## monoclinic HfO2 (P21/c)
PBEsol results
remark: doubtful: it includes the strain energy of another functional's geometry
enthalpy of formation: -3.7 eV/atom
measured: formation enthalpy -1145 kJ/mol (298 K, Barin thermochemical tables)

## trigonal PbZnSSe (P3m1, No. 156)
PBE results
calculated Eg^dir: 0.997 eV

## orthorhombic ordered Si0.5Sn0.5 (Fmmm, No. 69), biaxially strained by -2.4% in the (010) plane
PBEsol results
first-shell Sn bond distance (max.): 2.732 Å
strain component in the direction normal to (010): 2.170 %

## triclinic ordered BaSi1.5Ge0.5 (P-1, No. 2)
PBEsol results
volume: 25 A^3/atom

## monoclinic ordered SnS0.5Te0.5 (Pm, No. 6)
PBE results
Sn-site bond distance averaged over the first neighbor shell: 2.691 Å

## trigonal WMoS2Te2 (P3m1, No. 156), +0.8% uniaxial strain parallel to [1-100]
rev-vdW-DF2 results
volume: 22 A^3/atom

## 10H-ZnS (P63mc), -2.4% uniaxial strain along [0001]
PBE results
average lateral strain: 0.576 %

## monoclinic In3ScAl2N6 (Cm, No. 8)
PET-OMAD-S (machine-learned potential) results
compression modulus: 150 GPa